First-principles data

Crystal; Symmetry; Theory; Calculated smallest direct gap [eV]; experiment
ε-iron monosilicide; P2_13, #198; DFT-PBE; 0.170; smallest direct gap 0.07 eV (cubic FeSi (B20), single crystal, 7 K, spectroscopic ellipsometry)